formula; space group; theory; theoretical VBM–CBM gap [eV]; measured
Pb2FeNbO6; P4/mmm; WC; 0.0; PbFe0.5Nb0.5O3 (perovskite, Cm): band gap 2.67 eV (ceramic)